Simulation summary

PBE gives Sn₃GeF₈ (space group C2) a density of 4.087 g/cm³, a mean distance to the nearest neighbour of 2.061 Å, a lattice constant a of 7.343 Å, a lattice constant b of 7.533 Å, a lattice constant c of 8.532 Å and a β of the conventional cell of 90.68 °.
PET-MAD-S 1.6+D3(BJ) (machine-learned potential) predicts that BiSbN2F2 (space group C2/c) (remark: without LO-TO splitting) has a highest zone-center phonon of 712 cm⁻¹.
HSE06@PBE gives a sheet of WMoSe4 (space group Pmmn) (2 layers) a calculated smallest direct gap of 1.804 eV. Experiment gives bulk WMoSe4 (alloy, P63/mmc) a smallest direct gap of 1.6 eV (80 K, reflectance).
vdW-DF-cx gives the (101̄1) TiO₂ surface (space group P3₂21) (3.9 Å slab) an electron affinity of 4.83 eV. Experiment gives TiO2 (phase not stated) an electron affinity of 4.1 eV.